Calculated properties

LiZn8GaSe2S8 in Pm, no spin by r2SCAN+rVV10 => cell volume per atom 20.0 A^3/atom
Ru8Ca4SrBaSi8 in P-42m by r²SCAN => cell volume per atom 19.1 A^3/atom
InAs in R3m by HSE06+D3 => cell volume per atom 27.3 A^3/atom; vs expt.: InAs (F-43m): volume = 27.79 Å³/atom (diffraction)
CaZrP2O8 in Pnma by r²SCAN => cell volume per atom 12.8 A^3/atom